Computed values

compound & symmetry & case & expt. & method & remark & result \\
\hline
Sr2TiO3F2 & P4/nmm & - & band gap = 3.36 eV (powder, 295 K, diffuse reflectance) & M05-2X & - & calculated largest gap near E$_F$ 7.573 eV; calculated energy of the lowest unoccupied state relative to the highest occupied state 7.573 eV \\
PtRh4 & I4/m & - & - & PET-OMat-S (machine-learned potential) & - & V/N 14.3 Å³ per atom \\
cubic ScZrIrAg & F$\bar{4}$3m & (110)-oriented surface, d$_{slab}$ = 7.0 Å & - & DFT-r2SCAN & - & mean nearest-neighbor separation 2.780 Å; slab thickness d between the centres of the outermost atoms 4.908 Å; min. internuclear distance 2.616 Å \\
tetragonal NbCo$_3$Al$_2$ & P4/mmm & (101)-oriented surface, d$_{slab}$ = 10.6 Å & - & r2SCAN+rVV10 & - & calculated E$_g$ 0.00 eV \\
hexagonal BaPtTe & P6$_3$/mmc & (11$\bar{2}$0)-oriented surface, d$_{slab}$ = 4.6 Å & - & DFT-HSE06 & - & calculated minimum direct energy gap 0.670 eV \\
NiBiO4 & I41md & (110) surface, 7.1 Å film & - & DFT-r2SCAN & - & ionization potential (IP) 6.93 eV \\
monoclinic SrLaCuTe$_3$ & P2$_1$/m & - & - & WC & - & calculated minimum direct energy gap 0.465 eV \\
PdCu2Sn2 & P-6m2 & - & - & DFT-PBEsol & - & lowest optical phonon frequency at Γ (imaginary shown as negative) 39.15 1/cm \\
trigonal LaIrSbO$_6$ & P312 & (11$\bar{2}$0)-oriented surface, d$_{slab}$ = 5.3 Å & - & DFT-HSE06 & - & ionization potential (IP) 6.58 eV \\
rhombohedral Ga$_5$Al$_2$P$_7$ & R3m & neutral P-site vacancy (site 3 of 7), 42-atom cell, μ$_i$ = μ$_i$(pure element) & - & PET-OMat-S (machine-learned potential) & - & E$_f$ 3.13 eV \\
ScAl2Si2 & P-3m1 & (0001) surface, 12.3 Å film & - & rev-vdW-DF2 & doubtful & electronic DOS in a window of about ±0.2 eV centered on the Fermi energy 0.456 states/eV per atom \\
1T-SiTe2 & P-3m1 & Br substituting for Te, 1 in 18 & - & r2SCAN+D3(BJ) & - & lattice constant a 3.796 Å; lattice constant c 6.686 Å; mean dopant-site bond length (CN = 3) 2.867 Å; per-atom volume change ΔV/V$_0$ 0.114 % \\
tetragonal Mg$_2$SnSiAs$_4$ & I$\bar{4}$ & (100)-oriented surface, d$_{slab}$ = 12.0 Å & - & HISS & - & ionization potential (IP) 5.33 eV \\
tetragonal SmScGe & I4/mmm & - & - & DFT-HSE06 & - & electronic DOS in a window of about ±0.2 eV centered on the Fermi energy 0.221 states/eV per atom; spin polarization near the Fermi level 60.81 %; largest on-site spin moment 5.846 μ_B \\
alpha-uranium trioxide & P$\bar{3}$m1 & - & UO3 (Pm-3m): volume = 17.82 Å³/atom (diffraction) & SevenNet-0 (machine-learned potential) & - & V/N 13.0 Å³ per atom \\
cubic V$_6$RhCu & Pm$\bar{3}$ & - & - & DFT-r2SCAN & - & electronic DOS in a window of about ±0.4 eV centered on the Fermi energy 0.996 states/eV per atom \\
Ti2Pt & I4/mmm & - & - & DFT-r2SCAN & - & lattice constant a 3.146 Å; lattice constant c 9.615 Å; mass per unit volume 10.15 g/cm3; mean nearest-neighbor separation 2.726 Å; min. internuclear distance 2.726 Å \\
monoclinic NbWS$_2$Te$_2$ & Cm & two-dimensional crystal, 1-layer slab & - & TM & doubtful & E$_{vac}$ − E$_F$ 4.95 eV \\
tetragonal Ca$_3$Mg$_4$La & P4/mmm & - & - & MACE-MPA-0 (machine-learned potential) & - & lowest optical phonon frequency at Γ (imaginary shown as negative) 56.92 1/cm \\
trigonal Ni$_9$AgAu$_2$C$_3$ & P$\bar{3}$m1 & - & - & optPBE-vdW & - & calculated E$_g$ 0.00 eV \\
monoclinic Sr$_3$Zn$_{11}$ & C2/m & neutral O interstitial, cell size N$_{atoms}$ = 28 & - & DFT-PBEsol & - & electronic DOS in a window of about ±0.4 eV centered on the Fermi energy 0.361 states/eV per atom \\
orthorhombic Ta$_5$NbMo$_6$ & Immm & - & - & DFT-r2SCAN & - & electronic DOS in a window of about ±0.4 eV centered on the Fermi energy 0.727 states/eV per atom \\
orthorhombic ZrSnSSe$_3$ & Pmn2$_1$ & - & - & DFT (LDA) & - & electronic DOS in a window of about ±0.4 eV centered on the Fermi energy 0.278 states/eV per atom \\
monoclinic Sb$_2$STe$_2$ & P2/m & two-dimensional crystal, N = 3 layers & - & rev-vdW-DF2 & - & electron affinity 4.91 eV \\
tetragonal BeZnSn$_2$As$_4$ & I$\bar{4}$ & (100)-oriented surface, d$_{slab}$ = 8.6 Å & - & PET-MAD-S 1.6 (machine-learned potential) & - & surface energy 0.91 J m-2 \\
monoclinic RbTaP$_2$O$_8$ & C2/m & N-on-O substitution (site 2 of 3), site fraction 1/24 & - & DFT-r2SCAN & - & lattice constant a 8.636 Å; b 5.248 Å; lattice constant c 8.481 Å; average distance from the impurity site to its closest neighbour 1.585 Å; per-atom volume change ΔV/V$_0$ 0.937 % \\
trigonal Sr$_3$Ta$_2$TiO$_9$ & P$\bar{3}$m1 & neutral O-site vacancy (next to 1 Ta and 1 Ti), cell size N$_{atoms}$ = 30 & - & PBEsol+DMFT & - & largest persistent d-electron local moment in the paramagnet 0.658 μ_B; maximum equal-time d-shell moment 1.496 μ_B \\
cubic CaSiO3 perovskite & Pm-3m & Pd substituting for Ca, 25% Pd & - & DFT-r2SCAN & - & net spin magnetisation per cell 2 μ_B; largest on-site spin moment 1.333 μ_B \\
monoclinic SrTlO$_2$Br & P2$_1$/m & (010)-oriented surface, d$_{slab}$ = 4.4 Å & - & DFT-HSE06 & - & calculated minimum direct energy gap 3.963 eV \\
tetragonal CdZn$_2$SeTe$_2$ & I$\bar{4}$m2 & (100)-oriented surface, d$_{slab}$ = 4.3 Å & - & HSEsol & doubtful: it includes the strain energy of another functional's geometry & surface energy 0.27 J m-2 \\
monoclinic As$_2$S$_2$Se & P2$_1$/c & two-dimensional crystal, 1-layer slab & - & HSE06+D3 & - & cleavage energy 0.20 J m-2 \\
orthorhombic TiNb$_5$Ta$_2$C$_6$ & Amm2 & - & - & DFT-HSE06 & - & formation enthalpy -0.72 eV atom⁻¹ \\